Crystal & Symmetry & System & Functional & Remark & Result & expt. \\
\hline
O3PbRu & P21/m & - & MACE-MPA-0 (machine-learned potential) & doubtful: it relaxed to a cell whose proportions differ from the given one's by over 8% & bulk modulus 76 GPa & O3PbRu (orthorhombic perovskite Pbnm, Pnma): bulk modulus 189.8 GPa (powder, 300 K, synchrotron XRD in diamond anvil cell) \\
AlCuF5 & Immm & - & optB88-vdW & - & density of states within about 0.2 eV of the Fermi level 0.186 states/eV per atom; spin polarisation near the Fermi level -99.96 %; largest spin moment on one atom 0.764 μB & - \\
In4MgSe8Zn & R3m & - & r²SCAN+D3(BJ) & doubtful: it includes the strain energy of another functional's geometry & energy of formation -0.78 eV/atom & - \\
WZn2Zr5 & I4/mmm & - & PBEsol & - & elastic constant C33 134.2 GPa; elastic constant C44 57.59 GPa; Poisson's ratio (Hill average) 0.365; longitudinal speed of sound in a polycrystal 4.393 km/s; transverse speed of sound in a polycrystal 2.028 km/s; elastic Debye temperature 255.6 K & - \\
MgO6TaTi2 & R3 & (0001) in-plane biaxial strain of +1.6%, no out-of-plane cell relaxation & r2SCAN & - & energy relative to the unstrained cell 7.260 meV/atom; mean in-plane stress, positive in tension 7.058 GPa & - \\
B2In3N7Sc2 & I4mm & - & r2SCAN & - & density 5.807 g/cm³; mean distance to the nearest neighbour 1.863 Å; lattice constant a 3.237 Å; lattice constant c 30.23 Å; mean distance from the B site to its 6 nearest neighbours 2.149 Å & - \\
Cu2Fe4HfTi5 & I4/mmm & - & PBEsol & - & volume 13.4 Å³/atom & - \\
AuHSe & P-1 & - & BEEF-vdW & - & density of states within about 0.2 eV of the Fermi level 0.514 states/eV per atom & - \\
Cl4CsH2Rb & I422 & at 1.5 GPa & HSE06 & - & volume 26.6 Å³/atom & - \\
H8N2S2Si4 & C2/c & under biaxial strain of -3% in the (100) plane & MS-PBEl & - & theoretical band gap 3.68 eV & - \\
HfMo2Se8 & P-3m1 & - & HSE06+D3 & - & mean distance to the nearest neighbour 2.308 Å; lattice constant a 7.487 Å; mean distance from the Se site to its first shell of neighbours 2.294 Å & - \\
CoIr2Ru & Pmmm & magnetic configuration: parallel & LDA & doubtful & volume 12.7 Å³/atom & - \\
AlB2-type B2Mo & - & -0.5% axial strain in the [1-100] direction & PET-OMAD-S (machine-learned potential) & - & volume 8.6 Å³/atom & unstrained B2Mo (P6/mmm): volume 8.36 Å³/atom (diffraction) \\
C4O2Se4 & P21/c & - & r²SCAN+D4 & - & volume 19.2 Å³/atom & - \\
Sn3Ge5Si6 & Cm & - & PBEsol & - & density of states within about 0.4 eV of the Fermi level 0.115 states/eV per atom & - \\
NiW8 & I4/mmm & - & EAM (force field) & - & volume 15.5 Å³/atom & - \\
scheelite LuO4V & - & (110) in-plane biaxial strain of -3.6%, no out-of-plane cell relaxation & PBEsol & - & energy relative to the unstrained cell 35.70 meV/atom; mean in-plane stress, positive in tension -14.56 GPa & - \\
MoNi5 & P-62m & at 5 GPa & OFR2 & - & density of states within about 0.2 eV of the Fermi level 1.125 states/eV per atom & - \\
TaB & Cmcm & - & r2SCAN & - & lattice constant a 3.280 Å; lattice constant b 8.695 Å; lattice constant c 3.157 Å; density 14.14 g/cm³; mean distance to the nearest neighbour 2.143 Å & a = 3.28, b = 8.67, c = 3.15 Å (polycrystal, X-ray diffraction, on the paper's own axes), density 14 g/cm³ (CrB type, pycnometer) \\
Ru3Si3WZr2 & Amm2 & under biaxial strain of -1.5% in the (001) plane & r2SCAN & - & density of states within about 0.2 eV of the Fermi level 0.509 states/eV per atom; energy relative to the unstrained cell 8.370 meV/atom; mean in-plane stress, positive in tension -6.069 GPa & - \\
NiSi3TiW & Amm2 & - & HSE06 & doubtful: it includes the strain energy of another functional's geometry & energy of formation -0.33 eV/atom & - \\
CoNi3Si8 & Cmmm & under biaxial strain of +0.75% in the (010) plane & LAK & - & theoretical band gap 0.00 eV & - \\
C16Co2F24S8 & P-1 & - & LDA & doubtful: it includes the strain energy of another functional's geometry & energy of formation -1.19 eV/atom & - \\
AuBa6Zn & I4/mmm & - & r2SCAN & - & density 4.693 g/cm³; mean distance to the nearest neighbour 3.642 Å; lattice constant a 5.854 Å; lattice constant c 22.43 Å; mean distance from the Zn site to its 8 nearest neighbours 3.476 Å & - \\